Crystal	Symmetry	Method	Remark	Result	lab value
scheelite-type calcium molybdenum oxide	I41/a, No. 88	LDA	without LO-TO splitting	top optical phonon 890 cm-1	highest zone-centre phonon 877 cm⁻¹ (Raman spectroscopy)
Ti2SnC MAX phase	P63/mmc	r2SCAN	-	bulk modulus 146 GPa	bulk modulus 152 GPa (211 MAX phase, hexagonal, powder, 300 K, high-pressure synchrotron XRD in DAC)
A15 Nb3Pb	-	MS2	-	lattice constant a 5.322 Å	a = 5.27 Å (Cr3Si type)
rock-salt HfN	Fm-3m	optB88-vdW	-	lattice constant a 4.542 Å	a = 4.52 Å (experimental value quoted from Structure Reports)
rhombohedral BiFeO3	R3c	rev-vdW-DF2	-	volume 12.4 Å³/atom	volume 12.46 Å³/atom (298 K, diffraction)
D03 triiron silicide	-	PBE+D3	-	volume 10.7 Å³/atom	volume 11.24 Å³/atom (diffraction)
dirhenium heptoxide	P212121, No. 19	HSE06, corrected for spin-orbit coupling	it relaxed far from the starting structure	theoretical least direct gap 4.23 eV	-
NaVSi2O6 pyroxene	-	vdW-DF3-opt2	-	net moment 0.20 μB/atom	-